Computed values

MACE-MPA-0 (machine-learned potential) run on RhNiAl2 (space group P4/mmm, tetragonal) finished: heat of formation = -0.87 eV atom⁻¹
r2SCAN meta-GGA run on Cu6SeS5 (space group Cm, monoclinic), under biaxial strain of -1.6% in the (010) plane finished: maximum first-shell bond length around selenium = 2.355 Å, perpendicular strain ε_⊥ along the (010) normal = 1.487 %
r2SCAN meta-GGA run on InGaPAs (space group Pmm2, orthorhombic) finished: lowest optical phonon frequency at Γ (imaginary shown as negative) = 70.01 1/cm
optB86b-vdW run on Bi2Al2As3I3, free-standing 2D crystal, keeping the Bi2Al2As3Br3 lattice (remark: doubtful) finished: electron affinity (EA) = 4.18 eV
LAK run on CdSnGe2O7 (space group C2, monoclinic) (remark: doubtful: it includes the strain energy of another functional's geometry) finished: heat of formation = -1.85 eV atom⁻¹
PET-OMat-S (machine-learned potential) run on MnFeCo3Ni3 (space group P-4m2), +1.2% biaxial strain in the (001) plane finished: cell volume per atom = 11.2 Å³/atom
MACE-MPA-0+D3(BJ) (machine-learned potential) run on ScGa3O6 (space group R3, rhombohedral) (remark: without LO-TO splitting) finished: maximum zone-center phonon frequency (no LO-TO splitting) = 655 1/cm
MACE-MPA-0 (machine-learned potential) run on YInTaNbO8 (space group P2, monoclinic) finished: heat of formation = -2.88 eV atom⁻¹
DFT-LDA run on RbGeBr3 (space group Pm-3m, cubic), 2 GPa (remark: doubtful) finished: longitudinal sound speed in the polycrystalline material = 3.700 km s⁻¹, transverse acoustic velocity v_T in polycrystalline form = 1.975 km s⁻¹, θ_D from elastic constants = 214.4 K
DFT-LDA run on Ca4AsBiO (space group I4mm) finished: heat of formation = -1.78 eV atom⁻¹
rigid-ion Morse (force field) run on Ba2SnTiO6 (space group P4/mmm, tetragonal), ε_biax = +1.6% in the (001) plane, all other strains zero finished: E_strain = 7.389 meV/atom, half-trace of the in-plane stress tensor (compression negative) = 5.276 GPa
DFT (PBE) run on La4LiGaO8 (space group C2/m, monoclinic) (remark: doubtful) finished: hole conductivity effective mass (directional harmonic mean) = 0.998 mₑ
r2SCAN meta-GGA run on Ta3Nb3Ga2 (space group Pmm2, orthorhombic) (remark: doubtful: it includes the strain energy of another functional's geometry) finished: heat of formation = -0.18 eV atom⁻¹
DFT-LDA run on CdO (space group P42/mnm, tetragonal) finished: G_Hill = 12.55 GPa, isotropic Young's modulus in the Voigt–Reuss–Hill (VRH) scheme = 36.13 GPa, elastic constant C11 = 98.89 GPa, elastic constant C12 = 89.76 GPa, elastic constant C13 = 111.2 GPa, elastic constant C33 = 175.8 GPa
revPBE run on Pb2ZrSnO6 (space group P4/mmm, tetragonal) finished: lowest optical phonon frequency at Γ (imaginary shown as negative) = -106.2 1/cm
DFT (PBE) run on TaNb3N4 (space group Cmmm, orthorhombic) finished: cell volume per atom = 10.8 Å³/atom
r2SCAN+D3(BJ) run on Mg2GeSiO6 (space group R3, rhombohedral), ε_biax = -3.6% in the (0001) plane, all other strains zero finished: electron effective mass m* = 0.46 mₑ
DFT-LDA run on HfCrN2 (space group P-6m2, hexagonal) finished: density of states within about 0.2 eV of the Fermi energy = 0.544 states/eV per atom, ⟨v_F⟩ = 2.690 10⁵ m/s, electron spin polarization in an energy window around E_F = 35.10 %, largest local magnetic moment (spin contribution) = 1.699 μB
PBE0@PBE run on willemite-II Si3N4 (space group I-43d) finished: calculated VBM–CBM gap = 6.20 eV; vs lab value: Si3N4 (amorphous): band gap 5.0 eV (stoichiometric)
DFT (PBEsol) run on PbTe2O5 (space group P21/c, monoclinic) finished: heat of formation = -1.11 eV atom⁻¹
SevenNet-0 (machine-learned potential) run on 3R-YCuO2, -0.5% [0001] uniaxial strain (remark: without LO-TO splitting) finished: maximum zone-center phonon frequency (no LO-TO splitting) = 695 1/cm
GFN1-xTB (tight binding) run on PbGe7 (space group Pmm2, orthorhombic) finished: density of states within about 0.4 eV of the Fermi energy = 0.137 states/eV per atom, G_Hill = 22.64 GPa, isotropic Young's modulus in the Voigt–Reuss–Hill (VRH) scheme = 60.56 GPa
DFT-LDA run on NiO (space group F-43m, cubic) finished: cell volume per atom = 10.2 Å³/atom; vs lab value: NiO (Fm-3m): volume 9.12 Å³/atom (diffraction)
LAK run on SrCaCu2O4 (space group P4/mmm, tetragonal) (remark: doubtful: it includes the strain energy of another functional's geometry) finished: heat of formation = -2.06 eV atom⁻¹